{"formula": "germanium monosulfide", "sg": "Pnma, No. 62", "xc": "r2SCAN+D4", "modulus of rigidity (G) [GPa]": 26, "Young's modulus of elasticity [GPa]": 62}
{"formula": "Pb2RhRuSc4", "sg": "P4/mmm, No. 123", "case": "face: (0 0 1)", "xc": "DFT (r2SCAN)", "average surface energy γ_avg of the Wulff particle [J/m2]": 1.10, "Wulff shape flatness": 1.21, "elongation of the Wulff shape": 1, "degree of sphericity of the equilibrium crystal habit": 0.96, "formation energy of a 5-nanometer particle [eV atom⁻¹]": -0.471, "relative area of the {001} form in the equilibrium morphology [%]": 12}
{"formula": "InScSe3", "sg": "R3c, No. 161", "xc": "DFT (r2SCAN)", "magnetization M [μ_B/atom]": 0.0}
{"formula": "germanium difluoride(021) surface", "sg": "P2_12_12_1, No. 19", "xc": "r2SCAN+rVV10", "surface energy per unit area [J/m2]": 0.3}
{"formula": "O14P2Te3(0001) surface", "sg": "R-3m, No. 166", "xc": "r2SCAN+D4", "surface energy per unit area [J/m2]": 0.2}
{"formula": "indium(I) chloride(102) surface", "sg": "P4/nmm, No. 129", "xc": "r2SCAN+rVV10", "surface energy per unit area [J/m2]": 0.2}
{"formula": "Ge2Te5", "sg": "R-3m, No. 166", "xc": "r2SCAN+rVV10", "modulus of rigidity (G) [GPa]": 33, "Young's modulus of elasticity [GPa]": 83}
{"formula": "C2Sc3", "sg": "C2/m, No. 12", "case": "dilute O dopant", "xc": "DFT (r2SCAN)", "ΔH_sol(O on C site) [eV]": -7.60, "C-site substitutional solution enthalpy of O at solute saturation [eV]": -0.75, "volume change per O atom substituting for C [Å³]": -5.5}
{"formula": "calcium tellurate", "sg": "Pbcn, No. 60", "xc": "DFT (r2SCAN)", "B_0 [GPa]": 95}
{"formula": "Ni3N", "sg": "Cmmm", "observed": "Ni3N (P6322): formation enthalpy 0.85 kJ/mol, or 0.0022 eV/atom (298 K)", "xc": "DFT (r2SCAN)", "enthalpy of formation [eV atom⁻¹]": 0.1}
{"formula": "AsRbS6", "sg": "P2_1/m, No. 11", "xc": "r2SCAN+rVV10", "calculated density [g/cm3]": 2.72, "decomposition energy ΔE_d (compound minus competing phases) [meV per atom]": 38, "E_coh [eV atom⁻¹]": 3.16}
{"formula": "Ba4HfS23SbSc7Zr4", "sg": "P1, No. 1", "xc": "r2SCAN+rVV10", "atomic volume [Å^3/atom]": 27}
{"formula": "B8SbAs7", "sg": "F-43m", "case": "(311) surface", "xc": "DFT (r2SCAN)", "remark": "may be polar", "surface energy per unit area [J/m2]": 1.4}
{"formula": "P15S2", "sg": "P1, No. 1", "xc": "r2SCAN+rVV10", "E_exf [meV/Å²]": 22.3}
{"formula": "N21Na2Sb6Sc24", "sg": "C2/m, No. 12", "xc": "DFT (r2SCAN)", "calculated density [g/cm3]": 4.75, "decomposition energy ΔE_d (compound minus competing phases) [meV per atom]": 48, "E_coh [eV atom⁻¹]": 5.89, "DOS at the Fermi level [per eV per atom]": 0.14}
{"formula": "CuO4V", "sg": "C2/c, No. 15", "xc": "r2SCAN+U", "B_0 [GPa]": 43}
{"formula": "Cu2Cd3Ge4S12", "sg": "I-4", "case": "(105) surface", "xc": "DFT (r2SCAN)", "remark": "may be polar", "surface energy per unit area [J/m2]": 0.6}
{"formula": "copper metavanadate", "sg": "Cmce, No. 64", "observed": "CuV2O6 (triclinic, P-1): ordered moment 0.7 μB (for Cu, 0 K, powder neutron diffraction with NMR extrapolation)", "xc": "r2SCAN+rVV10", "largest atomic magnetic moment [μB]": 0.61, "J_s [T]": 0.00, "energy of the lowest non-ferromagnetic order relative to the ferromagnetic state [meV per magnetic atom]": -26}
{"formula": "CuGe2N3", "sg": "Cmc2_1, No. 36", "xc": "r2SCAN+rVV10", "calculated density [g/cm3]": 6.24, "decomposition energy ΔE_d (compound minus competing phases) [meV per atom]": 97, "E_coh [eV atom⁻¹]": 4.52}
{"formula": "HfMo3Se8", "sg": "P3m1, No. 156", "xc": "HSE06+D3", "calculated density [g/cm3]": 7.69, "decomposition energy ΔE_d (compound minus competing phases) [meV per atom]": 162}
{"formula": "Au3Pt7Se20", "sg": "P2/m, No. 10", "xc": "r2SCAN+rVV10", "magnetization M [μ_B/atom]": 0.0}
{"formula": "L12 GeMn3(111) surface", "xc": "the study of adsorption in BEEF-vdW (on RPBE's structures)", "BEEF-vdW error estimate for E_ads(H) [eV]": 0.15, "BEEF-vdW error estimate for E_ads(N) [eV]": 0.34, "BEEF-vdW ensemble uncertainty in the adsorption energy difference between H and N [eV]": 0.23}
{"formula": "Cu12Ga3Ni(114) surface", "sg": "P4/mmm, No. 123", "xc": "RPBE", "remark": "on (114), nearest to Ni", "dissociative adsorption barrier of gas-phase H2 (RPBE) [eV]": 0.22}
{"formula": "InLiN4Sn2", "sg": "I-42m, No. 121", "xc": "hybrid DFT (HSE06)", "enthalpy of formation [eV atom⁻¹]": 0.0}